With r2SCAN, we obtain for Zr2RuSi2 in P4/mbm, #127 a volume of 16.6 Å^3/atom.
With r2SCAN, we obtain for strontium germanate in R-3, #148 a volume of 12.8 Å^3/atom. When SrGeO3 (C2/c) is measured, the volume is 15.91 Å³/atom (293 K, diffraction).
With r2SCAN, we obtain for YScRhPd in F-43m, #216 a volume of 18.9 Å^3/atom.
With r2SCAN, we obtain for Ta2Al5Ge5 in Cmcm, #63 a volume of 17.7 Å^3/atom.
With r2SCAN, we obtain for TiNiPtGa in F-43m, #216 a volume of 13.9 Å^3/atom.
Calculations on Rb2Pu2Br7 in Cmmm, #65 with r2SCAN+rVV10 yield a volume of 36.1 Å^3/atom.
With r2SCAN+rVV10, we obtain for Na3LuAt6 in C2, #5 a volume of 39.7 Å^3/atom.
Calculations on Ba2VH6 in Fm-3m with r2SCAN yield a volume of 14.8 Å^3/atom.
Calculations on Zr3TiCo3 in C2/m, #12 with r2SCAN yield a volume of 16.4 Å^3/atom.
Calculations on Sr2NiPt3Ge4 in P-4m2, #115 with r2SCAN yield a volume of 19.2 Å^3/atom.
With r2SCAN+rVV10, we obtain for RbNp2S6 in Immm, #71 a volume of 25.3 Å^3/atom.
With r2SCAN+rVV10, we obtain for C2H3ClCu2N4S in C2/c a volume of 12.7 Å^3/atom. Experimentally, C2H3ClCu2N4S (C2/c) has a volume of 13.33 Å³/atom (296 K, diffraction).